Ca4MgCdP2As2 in Cm, +1% biaxial strain in the (001) plane; r2SCANh; computed smallest direct gap 2.229 eV
Pt₃Fe₄ in R3; HSE06; magnetic moment per atom 2.03 μB per atom
Pb5SSe2Te2 in R3m; PBEsol (remark: doubtful); harmonic mean of the directional hole effective masses 0.112 m_0
BiAsOS2 in P4/nmm; rev-vdW-DF2; computed band gap 0.56 eV
Ba₂Sc₂O₅ in Pbam, at 2 GPa; PET-OMat-S (machine-learned potential); volume 15.8 Å³/atom
Sc₂Co₃Ga in R3̄m; r2SCAN; cell length a 5.014 Å; c 11.48 Å; volumetric mass density 6.708 g/cm3; average nearest-neighbor distance 2.529 Å
WPt4Cu3 in I4/mmm; HSE12s; DOS within ~0.2 eV of E_F 0.296 states/eV per atom
CsCuBr₂I in I4/mmm; PBEsol (remark: doubtful: the cell is unstable against strain in DFT); c11 38.35 GPa; c12 7.77 GPa; c13 4.57 GPa; c33 31.21 GPa; c44 5.39 GPa
TaIrCuAl₅ in P3m1; PBEsol; DOS within ~0.2 eV of E_F 0.439 states/eV per atom
Pb₃SnSeTe₂S in Pmm2, -1.6% biaxial strain in the (001) plane; PET-OMAD-S (machine-learned potential); energy difference ΔE with respect to the unstrained lattice 4.117 meV per atom; average of the two in-plane principal stresses (tension taken as positive) -1.388 GPa
LaYO₃ in Imma, -1% biaxial strain in the (100) plane; PBEsol (remark: doubtful); harmonic mean of the directional hole effective masses 1.053 m_0
ScFeSi in Pnma; OFR2; computed band gap 0.00 eV
NaMnSi₂O₆ pyroxene, spins ferromagnetic; BLYP; maximum local spin moment 3.179 Bohr magnetons
Pd3Ag2Sn in Cmmm; PET-OMat-S (machine-learned potential); E_f -0.30 eV per atom
β-BiFeO3 in Pnma, at 6 GPa; MS-PBEl (remark: not the ground state; doubtful: the run may have ended in a false, metastable or unconverged electronic or spin state); computed band gap 0.00 eV
L12 TiCo₃, +1.5% uniaxial strain along [111], other dimensions held; PBEsol+SOC; DOS within ~0.2 eV of E_F 1.288 states/eV per atom; maximum local spin moment 1.010 Bohr magnetons; maximum magnitude of the site-projected orbital moment 0.052 Bohr magnetons
YCoIn5 in P4/mmm, +1.6% uniaxial strain along [001]; r2SCAN; avg. transverse strain ε_T -0.416 %
Cu₂Al₉ in P2₁/c, +2.25% shear strain between [010] and [100]; GAM; DOS within ~0.4 eV of E_F 0.347 states/eV per atom
InI in Fm3̄m; WC; computed smallest direct gap 0.767 eV
A15 Nb₃Si in Pm3̄n, +2.4% uniaxial strain along [001]; PBEsol; volume 16.4 Å³/atom [measured: unstrained Nb3Si (Pm-3m): volume 18.79 Å³/atom (diffraction)]
MnIr₂Al₃ in P4/mmm; rMS-RPBEl; computed band gap 0.00 eV
HfAuZn₄ in P6/mmm; PBEsol; E_f -0.24 eV per atom
Fe6PtNi in Fm-3m; MACE-MPA-0 (machine-learned potential) (remark: without LO-TO splitting); ω_max(Γ) 248 cm^-1
MgIn₂SiN₄ in I4̄2m; PBEsol; c33 187.6 GPa; c44 109.8 GPa; Voigt-Reuss-Hill Poisson ratio ν_VRH 0.296; v_L (polycrystal) 6.803 km s⁻¹; v_t (polycrystal) 3.659 km s⁻¹; elastic Debye temperature θ_D 518.4 K
CsPH in P1; AM05; harmonic mean of the directional hole effective masses 3.100 m_0
NbRu₂Al in P4/mmm, -1.5% biaxial strain in the (100) plane, other dimensions held; AM05; DOS within ~0.2 eV of E_F 0.300 states/eV per atom; average Fermi velocity 4.731 10⁵ m/s; energy difference ΔE with respect to the unstrained lattice 12.72 meV per atom; average of the two in-plane principal stresses (tension taken as positive) -9.239 GPa
Sc3Ni2Hg in P4/mmm; r2SCAN; DOS within ~0.2 eV of E_F 0.685 states/eV per atom
Hf₃PtSe₈ in P3̄m1; r2SCAN+D3(BJ); E_f -1.28 eV per atom
Cs₂HAuCl₆ in I4/mmm; PET-OMat-S (machine-learned potential); frequency of the lowest Γ-point optical mode (negative values denote imaginary frequencies) 24.51 cm^-1
ordered Sn₀.₅Si₁.₅O₃ in R3; r2SCAN+rVV10; volume 12.7 Å³/atom
Nb₂W₂CN₂ in Imm2, on the lattice of Nb2Cr2CN2; r2SCAN+rVV10; DOS within ~0.2 eV of E_F 0.317 states/eV per atom
Zr₂TaNbGe₂ in Immm, +1.2% biaxial strain in the (001) plane; PBEsol; volume 18.5 Å³/atom